DFT results

1. AcNa₂IO₆ in P2₁/c, no. 14: r²SCAN E_form -1.8 eV/atom
2. Zr2PtAl2 in P4/mbm: r²SCAN reflectance at a wavelength of 450 nm 49 %, reflectance at a wavelength of 550 nm 52 %, reflectance at a wavelength of 633 nm 53 %, reflectance at a wavelength of 650 nm 53 %
3. PdSbTe4 in P2/m: r2SCAN+rVV10 lightness in the CIE L*a*b* color space 89, a* value 1, CIE 1976 b* coordinate 5, C*_ab 6
4. PuCaO₄ in R-3m, no. 166: r²SCAN magnetization M 0.3 μB/atom
5. GaNiV₂ in P4/mmm, no. 123: r²SCAN density of states at the Fermi level 0.92 per eV per atom
6. Pb₇Br₂F₁₂ in P-6, no. 174: r²SCAN hole effective mass m_h* in the (001) plane 28 m_e, m_h* along c 2.4 m_e
7. Rb3CuSi4 in Pmmn: r²SCAN Rb 4p orbital occupancy per atom 6.0, rubidium 4p band centre (filled states only, valence band top at zero) -11.96 eV, Cu 3d orbital occupancy per atom 9.8, copper 3d band centre (filled states only, valence band top at zero) -2.54 eV, Si 3p orbital occupancy per atom 3.1, silicon 3p band centre (filled states only, valence band top at zero) -2.04 eV
8. Ga₂VTi₂ in P4/mbm, no. 127: r²SCAN average Bader charge of Ti 1.21 e, average Bader charge of V 0.41 e, average Bader charge of Ga -1.42 e
9. Pd₃ZrGe₂ in Pmc2₁, no. 26: r²SCAN E_form -0.6 eV/atom
10. Y2CoRhB2N2 in P-4m2: r²SCAN reflectance at a wavelength of 450 nm 37 %, reflectance at a wavelength of 550 nm 37 %, reflectance at a wavelength of 633 nm 43 %, reflectance at a wavelength of 650 nm 45 %
11. C₂₂H₁₈O₈ in P-1, no. 2: r2SCAN+rVV10 shifted to the HSE06 gap static refractive index n(0) 1.82, electronic dielectric constant 3.30, n at 589 nm 1.88, long-wavelength Δn 0.295, Δn(589 nm) 0.346, Abbe number (ν_d) 16
12. C₂₀H₁₆ in P-1, no. 2: r2SCAN+rVV10 mean atomic volume 9 Å^3/atom; vs measured: volume = 9.36 Å³/atom (143 K, diffraction)
13. Bi₂ZnMg₂ in Ibam, no. 72: r2SCAN+rVV10 average Bader volume per Mg atom 8.0 Å³, average Bader volume per Zn atom 19.0 Å³, average Bader volume per Bi atom 45.1 Å³
14. UAgCl₆ in C2/m, no. 12: r2SCAN+rVV10 elastic stiffness constant C46 -1.1 GPa
15. Sc₆P₅S in C2/m, no. 12: r²SCAN elastic stiffness constant C11 198 GPa, elastic stiffness constant C12 50.7 GPa, elastic stiffness constant C13 62.2 GPa, elastic stiffness constant C22 198 GPa, elastic stiffness constant C23 62.4 GPa, elastic stiffness constant C33 186 GPa
16. RhBa₂Sb in Amm2, no. 38: r2SCAN+rVV10 average Bader volume per Ba atom 30.7 Å³, average Bader volume per Rh atom 33.6 Å³, average Bader volume per Sb atom 38.7 Å³